Computed values

1. Ni3V2O8 (space group Cmce): r²SCAN+rVV10 volume 10.4 Å³/atom [expt.: volume = 10.70 Å³/atom (299 K, diffraction)]
2. CsCl-type TlBr (space group Pm-3m, no. 221): vdW-DF-cx formation energy -0.82 eV/atom [expt.: formation enthalpy = -173.2 kJ/mol (298.15 K)]
3. TiFe (space group Pm-3m): vdW-DF-cx formation energy -0.47 eV/atom [expt.: formation enthalpy = -45 kJ/mol (298 K, solution calorimetry in liquid Al)]
4. dolomite CaMgC2O6 (space group R-3, no. 148): r²SCAN0 calculated band gap 8.54 eV
5. CaC2-type LuC2: PBE+D3 formation energy -0.18 eV/atom [expt.: formation enthalpy = -117 kJ/mol (298 K)]
6. cubic perovskite CsCaCl3 (space group Pm-3m): LAK volume 31.4 Å³/atom
7. α-AlNa3F6: rVV10 lattice constant a 5.406 Å, lattice constant b 5.632 Å, lattice constant c 9.450 Å, cell angle β 124.54 degrees [expt.: a = 5.392, b = 5.601, c = 7.756 Å (monoclinic alpha phase, powder, 5 K, P21/n setting, neutron diffraction, on the paper's own axes)]
8. anosovite-type Ta3N5: LAK formation energy -1.30 eV/atom [expt.: formation enthalpy = -849.8 kJ/mol (powder, high-temperature oxide melt drop solution calorimetry)]